DFT results

Task: estimate the r2SCAN+rVV10 result for LiAgB$_{2}$O$_{4}$ [P$\bar{1}$, #2].
Answer: B$_{0}$ 66 GPa

Q: What does r2SCAN+U give for Ni(ClO$_{2}$)$_{2}$Cl$_{2}$ [C2/m, #12]?
A: The density ρ is 2.54 g cm⁻³ and the formation energy with respect to competing phases is 101 meV atom⁻¹.

Q: What does HSE06 give for K$_{2}$NaInAs$_{2}$ [Ibam, #72]?
A: The computed smallest direct band-gap energy E$_{g}$,dir is 1.32 eV and the density ρ is 3.43 g cm⁻³.
Experiment gives K2NaInAs2 (orthorhombic) a density of 3.461 g/cm³ (calculated from X-ray cell).

Task: estimate the r2SCAN+rVV10 result for CdAl4TcS8 [R3m].
Answer: density ρ 3.68 g cm⁻³ and E$_{coh}$ 4.43 eV atom⁻¹

Task: estimate the r2SCAN result for RbLaSi(CN$_{2}$)$_{4}$ [I$\bar{4}$, #82].
Answer: cell volume per atom 16.6 Å³/atom

Task: estimate the r2SCAN result for Pb$_{2}$TiTcO$_{6}$ [Pma2, #28].
Answer: formation energy from the elements -2.01 eV atom⁻¹

Q: What does r2SCAN+U+rVV10 give for ZnFeO$_{2}$ [Fdd2, #43]?
A: The formation energy from the elements is -1.51 eV atom⁻¹.

Task: estimate the r2SCAN+U result for BaHgCrF$_{4}$ [P4/nmm, #129].
Answer: formation energy from the elements -2.85 eV atom⁻¹

Q: What does r2SCAN+rVV10 give for MnNi$_{3}$Sb$_{2}$ [R$\bar{3}$m, #166]?
A: The formation energy from the elements is -0.17 eV atom⁻¹.

Q: What does r2SCAN give for Ba2Zn4BiAs3 [P21/m]?
A: The formation energy from the elements is -0.74 eV atom⁻¹.

Q: What does r2SCAN+U give for Fe2O3 [C2/m]?
A: The formation energy from the elements is -1.64 eV atom⁻¹.
Experimentally, Fe2O3 (R-3c) has a formation enthalpy of -824.2 kJ/mol.

Q: What does r2SCAN+rVV10 give for CoMnS$_{2}$ [R3m, #160]?
A: The density ρ is 3.85 g cm⁻³, the formation energy with respect to competing phases is 21 meV atom⁻¹ and the E$_{coh}$ is 4.43 eV atom⁻¹.

Task: estimate the PBE result for europium carbodiimide [R$\bar{3}$m, #166].
Answer: formation energy from the elements -0.80 eV atom⁻¹

Q: What does r2SCAN+rVV10 give for CsPbBr$_{2}$Cl [Pnma, #62]?
A: The density ρ is 4.71 g cm⁻³, the formation energy with respect to competing phases is 12 meV atom⁻¹ and the E$_{coh}$ is 3.23 eV atom⁻¹.

Q: What does r2SCAN+rVV10 give for BaSi3P4Se [I212121]?
A: The formation energy from the elements is -0.51 eV atom⁻¹.

Task: estimate the PBE result for NaCr$_{2}$F$_{6}$ [P$\bar{3}$1c, #163].
Answer: density ρ 3.61 g cm⁻³, formation energy with respect to competing phases 63 meV atom⁻¹, E$_{coh}$ 4.35 eV atom⁻¹ and total density of states (TDOS) at E$_{F}$ 0.25 per eV per atom

Q: What does r2SCAN+rVV10 give for NaAsS$_{2}$ [P2$_{1}$/c, #14]?
A: The cell volume per atom is 22.7 Å³/atom.
Measurements on it find a volume of 23.00 Å³/atom (diffraction).

Task: estimate the r2SCAN result for CsHgCl$_{3}$ [I4/mcm, #140].
Answer: formation energy from the elements -1.44 eV atom⁻¹

Task: estimate the r2SCAN result for Fe$_{6}$NiRh [I4/mmm, #139].
Answer: maximum atomic magnetic moment μ$_{max}$ 3.08 μ_B, magnetic polarization J 2.28 T, modulus of the electron spin polarization P(E$_{F}$) 44 % and energy change from FM to the most stable non-FM ordering 144 meV per magnetic atom

Task: estimate the r2SCAN result for TiWCo$_{2}$Si$_{2}$ [I$\bar{4}$2d, #122] (NM calculation).
Answer: density ρ 8.07 g cm⁻³ and E$_{coh}$ 5.77 eV atom⁻¹

Task: estimate the HSE06 result for Ba$_{3}$SnO$_{4}$(O$_{2}$) [Cmmm, #65].
Answer: formation energy from the elements -2.22 eV atom⁻¹

Task: estimate the PBE result for zinc indium sulfide [Cm, #8].
Answer: formation energy from the elements -0.58 eV atom⁻¹

Q: What does PBE give for U4Os7Si6 [Im-3m]?
A: The formation energy from the elements is -0.55 eV atom⁻¹.

Q: What does r2SCAN give for TiNbGa$_{2}$ [I4/mmm, #139]?
A: The formation energy from the elements is -0.45 eV atom⁻¹.

Task: estimate the r2SCAN result for δ-TaN [Fm-3m].
Answer: net magnetization 0.00 Bohr magnetons per atom

Q: What does the RPA on the volume (on PBEsol's orbitals) give for Li2TiF6 [P42/mnm]?
A: The RPA equilibrium volume is 10.59 Å³/atom.
As measured, Li2TiF6 (P42/mnm) has a volume of 10.64 Å³/atom (diffraction).

Task: estimate the PBE result for IrCu [P4/mmm] (no spin).
Answer: density ρ 15.96 g cm⁻³, E$_{coh}$ 5.40 eV atom⁻¹ and total density of states (TDOS) at E$_{F}$ 0.73 per eV per atom

Task: estimate the r2SCAN+U+rVV10 result for NiVBr6 [R-3] (remark: the magnetic order is undecided).
Answer: maximum atomic magnetic moment μ$_{max}$ 1.61 μ_B, magnetic polarization J 0.06 T, modulus of the electron spin polarization P(E$_{F}$) 98 % and energy change from FM to the most stable non-FM ordering -12 meV per magnetic atom

Task: estimate the r2SCAN+rVV10 result for lutetium oxyhydride [P4/nmm, #129].
Answer: formation energy from the elements -2.44 eV atom⁻¹

Task: estimate the r2SCAN result for Li$_{2}$NiCu$_{5}$ [F222, #22].
Answer: cell volume per atom 11.5 Å³/atom

Task: estimate the r2SCAN result for Ba$_{2}$CuPdO$_{4}$ [P2$_{1}$/m, #11].
Answer: formation energy from the elements -1.81 eV atom⁻¹

Q: What does r2SCAN give for cubic perovskite potassium nickel trifluoride?
A: The computed smallest direct band-gap energy E$_{g}$,dir is 3.26 eV.
As measured, it has a band gap of 6.2 eV (cubic perovskite, approximate value).